| formula | symmetry | system | functional | remark | result | measured |
|---|---|---|---|---|---|---|
| NaBaBi | P-62m | (10-10) surface, 22.3 Å film | PET-OMat-S+D3(BJ) (machine-learned potential) | - | surface energy 0.6 J/m2 | - |
| Lu₂NbO₈Ta | I-4m2, no. 119 | - | MACE-MPA-0 (machine-learned potential) | - | volume 14 Å³/atom | - |
| FeCo2Ni2Pd3 | Pm | - | MACE-MPA-0 (machine-learned potential) | - | energy of formation 0.0 eV/atom | - |
| MoPd₂Si₄Ti | P4/mmm, no. 123 | Cd at the Pd position (next to 2 Pd, 8 Si and 4 Ti), 1 in 8 | PBEsol | - | lattice constant a 4.124 Å; lattice constant c 6.590 Å; mean distance from the doped site to its 14 nearest neighbours 2.883 Å; change in volume per atom 1.554 % | - |
| Pt2Si | I4/mmm | (101) surface, 9.9 Å film | LDA | - | density of states within about 0.2 eV of the Fermi level 0.314 states/eV per atom | - |
| (11-20) PbSi surface | P6₃mc, no. 186 | 8.8 Å film | PBE+D3(BJ) | doubtful: it includes the strain energy of another functional's geometry | surface energy 0.7 J/m2 | - |
| HfSeTe | P3m1, no. 156 | - | optB88-vdW | - | calculated band gap 0.0 eV | - |
| L10 PdPt | P4/mmm, no. 123 | - | EAM (force field) | - | shear modulus (Hill average) 63.98 GPa; Young's modulus (Hill average) 177.8 GPa; energy of mixing from Pt and Pd in the Fm-3m structure 12.12 meV/atom; Poisson's ratio (Hill average) 0.390; longitudinal speed of sound in a polycrystal 4.566 km/s; transverse speed of sound in a polycrystal 1.941 km/s | - |
| (10-10) AuZn surface | P6₃/mmc, no. 194 | 10.2 Å film | RPBE | doubtful: it includes the strain energy of another functional's geometry | surface energy 0.4 J/m2 | - |
| PdSeS | P21/c | neutral Se vacancy, 24-atom cell | optB88-vdW | - | calculated gap between filled and empty levels 0.000 eV | - |
| S₃Se₃Sn₂V | Cm, no. 8 | two-dimensional (2D) nanosheet, 1 layer | PBE+D3(BJ) | - | density of states within about 0.2 eV of the Fermi level 0.365 states/eV per atom; spin polarisation near the Fermi level 69.90 %; largest spin moment on one atom 1.042 μB | - |
| Ge₂S₃Sb₆SnTe₉ | Cm, no. 8 | - | optB88-vdW | doubtful: it includes the strain energy of another functional's geometry | energy of mixing from GeSb2STe3 and SnSb2STe3 in the R3m structure 0.059 meV/atom | - |
| RhCo | R-3m | (11-20) surface, 7.8 Å film | PET-OMat-S (machine-learned potential) | - | surface energy 2.3 J/m2 | - |
| MoRe₃S₄Te₄ | R3m, no. 160 | Al at the Mo position, 1 in 4 | r²SCAN+D3(BJ) | doubtful: it includes the strain energy of another functional's geometry | substitution energy 1.3 eV | - |
| Al₅As₅GaP | Pm, no. 6 | - | PBEsol | - | mean electron mass 0.31 m_e | - |
| Ca2HfZrS6 | R3 | neutral Ca interstitial, 30-atom cell | PBE | - | largest shift of a host atom 0.436 Å | - |
| Ca₂GeHfO₆ | Fm-3m, no. 225 | - | PBEsol | - | density 6.022 g/cm³; mean distance to the nearest neighbour 2.061 Å; lattice constant a 7.782 Å; mean distance from Ca to its 12 nearest neighbours 2.752 Å | - |
| (10-10) L11 CoPt surface | R-3m, no. 166 | 6.2 Å film | MEAM (force field) | - | surface energy 2.4 J/m2 | - |
| Hf₃S₄Se₂ | P-3m1, no. 164 | - | PBE+rVV10L | - | calculated gap between filled and empty levels 0.072 eV | - |
| (11-20) CSi₃ surface | R3m, no. 160 | 6.8 Å film | RPBE | doubtful: it includes the strain energy of another functional's geometry | surface energy 0.8 J/m2 | - |
| zincite (OZn) | - | - | PBEsol | - | volume 12 Å³/atom | volume 11.90 Å³/atom (293 K, diffraction) |
| STi | - | (11-20) thin film, about 11 Å thick | PW91 | - | density of states within about 0.2 eV of the Fermi level 0.785 states/eV per atom | - |
| IrPt2NiAl4 | Pmm2 | Cd substituting for Al (next to 6 Al, 2 Ir and 6 Pt), 6.25% Cd | PBEsol | - | density of states within about 0.4 eV of the Fermi level 0.360 states/eV per atom | - |
| Au₃CuSn₄ | C2/m, no. 12 | - | PBEsol | - | density of states within about 0.2 eV of the Fermi level 0.328 states/eV per atom | - |